DFT results

| Crystal | Symmetry | System | Theory | Remark | Result | measured |
|---|---|---|---|---|---|---|
| zirconium dodecaboride | Fm3̄m, #225 | - | PET-OMat-S (machine-learned potential) | - | V/N 7.8 Å³ per atom | volume = 7.82 Å³/atom (293 K, diffraction) |
| In1 La1 Mg1 Sc1 | F4̄3m, #216 | neutral missing magnesium atom, 32-atom simulation cell, with respect to the elemental phases | DFT (r2SCAN) | - | ΔEf 0.73 eV | - |
| NaScBi2O6 | R3 | - | r2SCAN0 | doubtful | calculated largest spacing between adjacent energy levels near the Fermi level 3.019 eV | - |
| Fe1 Mn12 Ni1 Pd2 | Amm2, #38 | - | DFT (r2SCAN) | doubtful: it includes the strain energy of another functional's geometry | energy of mixing ΔE_mix (reference states: FeMn₆Pd and NiMn₆Pd, both in space group Pmm2) 47.15 meV atom⁻¹ | - |
| Cl2 Pt1 S2 | C2/m, #12 | - | rVV10 | - | bulk elastic modulus 40 GPa | - |
| CaFeGaO4 | Cmcm | Co substituting for Fe, 1 in 6 | DFT (PBEsol) | - | total spin moment per cell 1 Bohr magnetons; largest single-site spin moment (m_max) 3.637 Bohr magnetons | - |
| Li2HfCl6 | R-3 | - | r2SCAN+D3(BJ)-ATM | - | formation enthalpy -2.17 eV atom⁻¹ | - |
| Mo3 Nb2 Ta1 | P4/mmm, #123 | titanium incorporated on the niobium sublattice, 1-in-8 replacement | DFT (PBEsol) | - | density of states within about 0.4 eV of the Fermi energy 0.788 states/eV per atom | - |